A neutral Si interstitial in Ge5Si3 (space group R3m) (32-atom cell, Si-rich) was studied in PET-OMAD-S (machine-learned potential), where its formation enthalpy equals 3.05 eV.
Sn4S6TeSe (space group R3m) was studied in r2SCAN+rVV10, where its calculated VBM–CBM gap equals 0.42 eV.
The (10-10) surface of wurtzite CdTe (space group P63mc) (15.7 Å film) was studied in DFT-PBE, where its calculated VBM–CBM gap equals 1.24 eV. In experiments on CdTe (P63mc), the band gap is 1.47 eV (film, UV-Vis absorption).
The Fe_Ru defect in RuNiSi2 (space group P21) (Fe doping level: 12.5%) was studied in DFT-PBEsol, where its a equals 4.543 Å, its b lattice parameter equals 4.583 Å, its c lattice constant equals 4.544 Å, its mean dopant-site bond length (CN = 13) equals 2.579 Å and its volume change per atom equals -1.146 %.
Within hybrid DFT (HSE06), rock salt BaTe (110) (space group Fm-3m) (t_film = 14.7 Å) is found to have a calculated VBM–CBM gap of 2.03 eV.
Sn2PtSe6 (space group P-3m1) was studied in DFT-PBE, where its calculated gap between the highest occupied and lowest unoccupied levels equals 0.000 eV.
A neutral Pd interstitial in RuPdSi4 (space group R-3m) (24-atom cell, from the pure elements) was studied in DFT-PBE, where its formation enthalpy equals -0.31 eV.
Within DFT-PBEsol, the O_N defect (next to 2 Nb and 4 Ta) in TaNbN2 (space group Pmm2) (O doping level: 25%) (remark: doubtful) is found to have a D(E) averaged from about 0.4 eV below to about 0.4 eV above EF of 0.322 states/eV per atom.